Crystal	Symmetry	Functional	Result	lab value
marcasite ruthenium diphosphide	-	r2SCAN-L	cell parameter a 5.131 Å; b 5.925 Å; c lattice constant 2.915 Å	a = 5.117, b = 5.891, c = 2.871 Å (diffraction, on the paper's own axes)
KSi2P3	C2/c, no. 15	r2SCAN0	cell parameter a 10.143 Å; b 10.143 Å; c lattice constant 21.103 Å; crystallographic angle β 96.92 deg	-
Au2Zr	I4/mmm, no. 139	PBE	cell parameter a 3.596 Å; c lattice constant 8.849 Å	a = 3.544, c = 8.732 Å (MoSi2 type)
β-silver(I) iodide	P63mc, no. 186	rev-vdW-DF2	cell parameter a 4.617 Å; c lattice constant 7.590 Å	a = 4.58, c = 7.49 Å (hexagonal, X-ray diffraction)
rock-salt ThC	Fm-3m	r2SCAN	cell parameter a 5.364 Å	a = 5.325 Å (NaCl type)
C15 Co2Sc	-	r2SCAN+rVV10	cell parameter a 6.872 Å	a = 6.89 Å (diffraction)
AlB2-type hafnium diboride	P6/mmm, no. 191	rVV10	cell parameter a 3.148 Å; c lattice constant 3.516 Å	a = 3.14, c = 3.48 Å (powder)
alpha-titanium	P63/mmc, no. 194	RPBE	cell parameter a 2.967 Å; c lattice constant 4.696 Å	a = 2.95, c = 4.683 Å (α, hcp, commercially pure)